Computed values

With DFT (PBE), we obtain for Co3NiSi8 (I4/mmm, tetragonal) (+1.5% biaxial strain parallel to (001)) an atomic volume of 13.1 Å³ per atom.

With PET-OMat-S (machine-learned potential), we obtain for Mg3CTe (Pm-3m) (-0.8% biaxial strain in the (001) plane) an atomic volume of 18.0 Å³ per atom.

Calculations on SnGeSiN4 (Pm) with DFT (PBE) yield an atomic volume of 13.3 Å³ per atom.

Calculations on AlCu (Pmmn, orthorhombic) (+3.6% biaxial strain parallel to (010)) with DFT (PBE) yield an atomic volume of 14.0 Å³ per atom. Measurements on unstrained AlCu (C2/m) find a volume of 14.03 Å³/atom (diffraction).

Calculations on Pt3NiGe2Si2 (Pm, monoclinic) with SevenNet-l3i5 (machine-learned potential) yield an atomic volume of 15.3 Å³ per atom.

Calculations on PbFCl-type BaHBr with DFT (PBE) yield an atomic volume of 25.8 Å³ per atom. As measured, it has a volume of 25.30 Å³/atom (diffraction).

Calculations on Pb7GeO8 (Cm, monoclinic) with rev-vdW-DF2 yield an atomic volume of 18.6 Å³ per atom.

With DFT (PBE), we obtain for BaCaZr2O6 (Amm2, orthorhombic) an atomic volume of 14.8 Å³ per atom.